Compound & Symmetry & Case & Theory & Remark & Volume per atom [Å³/atom] & experiment \\
\hline
LaB6 & Pm-3m & -1.5% uniaxial strain along [001] & SCAN & - & 10 & unstrained LaB6 (Pm-3m): volume 10.26 Å³/atom (diffraction) \\
WMoGe2Si2 & Cmmm & - & PBE & - & 15 & - \\
Pt₄GeSi₃ & Pm & - & revPBE & - & 16 & - \\
ZrHfCr₂N₄ & P2/m & - & PET-OMat-S (machine-learned potential) & - & 10 & - \\
Sr2HfSnO6 & Fm-3m & - & r²SCAN & - & 14 & - \\
PbHgBa & C2/m & - & SevenNet-0 (machine-learned potential) & - & 35 & - \\
Sc3Si2N3O4 & I-4m2 & at 2.5 GPa & MACE-MPA-0 (machine-learned potential) & - & 10 & - \\
Sn₃Ag₅Au₄ & P3m1 & -1.2% isotropic strain within the (0001) plane & PET-OMat-S (machine-learned potential) & - & 20 & - \\
MgMnS2 & R3m & - & PBEsol & not the ground state & 22 & - \\
Cd₂SSe & P3m1 & - & CHGNet 0.3.0 (machine-learned potential) & - & 28 & - \\
NbAlO₂ & R3̄m & - & SevenNet-l3i5 (machine-learned potential) & - & 10 & - \\
anatase-type SnO2 & I41/amd & - & MACE-MPA-0 (machine-learned potential) & - & 14 & SnO2 (P42/mnm): volume 11.91 Å³/atom (diffraction) \\
AlTaO₄ (aluminum tantalate) & Cmc2₁ & under 5 GPa pressure & PBEsol & - & 11 & AlTaO4 (C2/m) at ambient pressure: volume 11.73 Å³/atom (diffraction) \\
ZnNiLa₂S₆ & R3̄ & +1% isotropic strain within the (0001) plane & SevenNet-0 (machine-learned potential) & - & 20 & - \\
ZrTiO₄ & I4₁/a & - & PBEsol & - & 11 & - \\
LiAgSe & P4/nmm & - & revTPSS & - & 18 & - \\
Pt₃FeTi₂ & R3̄m & - & MACE-MPA-0 (machine-learned potential) & - & 16 & - \\
NiSi2 & Fm-3m & - & LDA & - & 13 & volume 13.17 Å³/atom (diffraction) \\
Ga₃In₃S₂Se₄ & Cm & - & SevenNet-0+D3(BJ) (machine-learned potential) & - & 26 & - \\
HgCu₂Cl₄ & I4̄2m & - & PBEsol & - & 23 & - \\
rutile niobium dioxide & P4₂/mnm & - & PBEsol & - & 12 & NbO2 (I41/a): volume 11.68 Å³/atom (diffraction) \\
L10 HgPd & - & - & AM05 & - & 17 & volume 16.91 Å³/atom (diffraction) \\
rock-salt magnesium oxide & - & - & r²SCAN & - & 9 & volume 9.35 Å³/atom (300 K, diffraction) \\
Al₂NiNb & I4̄m2 & - & PBE & - & 15 & - \\
Ge₇Si & Amm2 & - & GFN1-xTB (tight binding) & - & 24 & - \\
Zn₃MgO₄ & I4̄2m & -3% isotropic strain within the (100) plane & PBE & - & 12 & - \\
HfZrO₄ (HZO) & P4̄m2 & +3% isotropic strain within the (001) plane & PET-OMat-S+D3(BJ) (machine-learned potential) & - & 12 & - \\
Sr₂MgWO₆ (strontium magnesium tungstate) & I4/m & -0.5% uniaxial deformation along [001] & LDA & - & 12 & - \\
GeSi₃ & R3m & -1.5% isotropic strain within the (0001) plane & LDA & - & 20 & - \\
In₅P₂As₃ & Imm2 & -1% isotropic strain within the (010) plane & GFN1-xTB (tight binding) & - & 27 & - \\
Hf₂LaNaO₆ & Amm2 & - & PBE & - & 14 & - \\
CoNiAl & P3m1 & -1.5% biaxial strain in the (10-10) plane & EAM (force field) & - & 12 & - \\